DFT results

Compound; Space group; Case; expt.; Method; Remark; Result
A15 AuTi₃; -; -; -; DFT (r2SCAN); -; N(E) within ~0.2 eV of E_F 0.895 states/eV per atom
PTaF₈; Cmmm; at 1.5 GPa; -; DFT (LDA); -; computed minimum direct band gap 2.338 eV
copper gallium oxide; R3m; +2.25% uniaxial strain along [11-20], other dimensions held; unstrained CuGaO2 (Pna21): band gap = 1.47 eV (powder, diffuse reflectance absorption edge); DFT (r2SCAN); -; computed E_g 0.0 eV
lanthanum oxytelluride; I4/mmm; +1% biaxial strain in the (001) plane; -; DFT-PBE; without LO-TO splitting; ω_max(Γ) 393 1/cm
ordered Sn₀.₅Si₀.₅C₄; Cm; -; -; PET-OMat-S (machine-learned potential); -; K_0 261 GPa
SnSiGe2; R3m; -; -; DFT-PBEsol; -; total energy with respect to the P3m1 configuration with 17% unlike-atom pairs 0.709 meV per atom
ordered Hf₀.₇₅Zr₀.₂₅O₂; Amm2; +1.6% biaxial strain in the (100) plane, other dimensions held; -; PBE0@PBE; -; computed E_g 7.1 eV
Nb₂Ta₂AsP₃; C2; +2% uniaxial strain along [100]; -; DFT (r2SCAN); -; "unit-cell parameter a 4.849 Å; unit-cell edge length b 11.40 Å; c lattice constant 4.752 Å; crystal density 9.048 g/cm³; mean nearest-neighbour (NN) spacing 2.540 Å; minimum distance from P to its nearest neighbors 2.529 Å"
Cd₈S₄Te₃Se; P3m1; -; -; DFT-PBE; -; "unit-cell parameter a 8.799 Å; c lattice constant 7.202 Å; crystal density 5.122 g/cm³; mean nearest-neighbour (NN) spacing 2.632 Å"
ordered Ta₀.₅Nb₀.₅C; P6̄; +2.25% uniaxial strain along [0001], other dimensions held; -; DFT-PBE; -; "N(E) within ~0.4 eV of E_F 0.565 states/eV per atom; ΔE vs. the undeformed cell 8.159 meV per atom; σ_uniaxial (tensile > 0) 10.64 GPa"
zinc silicon nitride; P3m1; +2% uniaxial strain along [0001]; -; GW (G0W0 from PBE); -; computed minimum direct band gap 1.631 eV
MoW₂TaS₈; Pmm2; +0.8% uniaxial strain along [100]; -; GFN1-xTB (tight binding); -; "N(E) within ~0.4 eV of E_F 0.282 states/eV per atom; ΔE vs. the undeformed cell 0.622 meV per atom; σ_uniaxial (tensile > 0) 1.303 GPa"
Ag2P2Te3S3; Cm; -; -; DFT-PBE; -; "unit-cell parameter a 12.03 Å; unit-cell edge length b 7.377 Å; c lattice constant 7.992 Å; crystal density 4.384 g/cm³; mean nearest-neighbour (NN) spacing 2.323 Å; conventional unit cell angle β 126.1 degrees"
potassium chromite; C2/m; -; -; DFT-PBEsol; doubtful; CBM effective mass 2.18 m_0
ZrMoCN; R3m; -; -; SCAN; doubtful: it includes the strain energy of another functional's geometry; E_form -0.8 eV per atom
ferroelectric orthorhombic zirconia; -; -; ZrO2 (monoclinic, P21/c): smallest direct gap = 5.3 eV (electron energy loss spectroscopy); HSE06@PBE; -; computed minimum direct band gap 6.022 eV
SnSi₆C₇; R3m; +3% biaxial strain in the (0001) plane; -; DFT (r2SCAN); -; relative change in the (0001) interplanar spacing -0.591 %
PdAu₄Ag; P6̄m2; -; -; DFT-PBEsol; -; "unit-cell parameter a 4.615 Å; c lattice constant 5.527 Å; crystal density 16.33 g/cm³; mean nearest-neighbour (NN) spacing 2.692 Å; minimum distance from Pd to its nearest neighbors 2.664 Å; maximum first-shell bond length around palladium 2.998 Å"
ordered Ge₀.₄Si₀.₆; C2/m; +2.4% biaxial strain in the (001) plane, other dimensions held; -; DFT-PBEsol; -; "mean nearest-neighbour (NN) spacing 2.412 Å; minimum distance from Si to its nearest neighbors 2.382 Å; maximum first-shell bond length around silicon 2.450 Å"
ordered In₁.₅Al₀.₅O₃; R3; -1.6% uniaxial strain along [0001]; -; DFT-PBE; -; atomic volume 12 Å3/atom
Mo₃Se₅Te; -; sheet; -; PBE0@PBE; doubtful; conduction band minimum below the vacuum level 3.1 eV
Cd₃HgS₃Te; Cm; -; -; PBE+D3; -; E_form -0.5 eV per atom
MoV₂NbSe₆; R3; -; -; SCAN; doubtful; magnetic moment per atom 0.3 μ_B/atom
TaHf₂CN₂; Pm; -; -; PET-MAD-S 1.6 (machine-learned potential); -; lowest zone-centre optic mode frequency (negative when imaginary) 93.76 1/cm